Calculated properties

crystal & symmetry & experiment & functional & result \\
\hline
fcc platinum & - & shear modulus = 61 GPa (fcc), Young's modulus = 172 GPa (293 K), Poisson's ratio = 0.38 (fcc), C11 = 347 GPa (fcc), C12 = 251 GPa (fcc) & DFT-PBE & orientation-averaged shear modulus G 51.4 GPa; E$_{iso}$ 144 GPa; isotropic Poisson ratio ν 0.403; stiffness matrix element C11 306 GPa; stiffness matrix element C12 220 GPa; stiffness matrix element C13 220 GPa \\
Fe$_{2}$MnSi & Fm-3m, #225 & - & DFT-PBE & ΔE$_{f}$ -0.34 eV atom⁻¹ \\
dinickel silicide & Pnma, #62 & formation enthalpy = -34.1 kcal/mol, or -0.493 eV/atom (orthorhombic, 298 K) & r2SCAN+D3 & ΔE$_{f}$ -0.57 eV atom⁻¹ \\
antifluorite dimagnesium germanide & Fm-3m, #225 & - & DFT (r2SCAN) & cell volume per atom 21.4 A^3/atom \\
lutetium monosilicide & Cmcm, #63 & a = 4.15, c = 3.75 Å (on the paper's own axes) & DFT (r2SCAN) & lattice parameter along the a axis 4.135 Å; unit cell dimension b 10.231 Å; c-axis length 3.750 Å \\
CsCl-type thallium monobromide & Pm-3m, #221 & C44 = 7.56 GPa (cubic, single crystal, 293 K) & B3LYP & stiffness matrix element C33 34.0 GPa; stiffness matrix element C44 2.5 GPa; stiffness matrix element C66 2.5 GPa \\
KSb & P2$_{1}$/c, #14 & volume = 37.95 Å³/atom (diffraction) & LAK & cell volume per atom 39.6 A^3/atom \\
stannic fluoride & I4/mmm, #139 & - & vdW-DF-cx & theoretical smallest direct gap 3.55 eV \\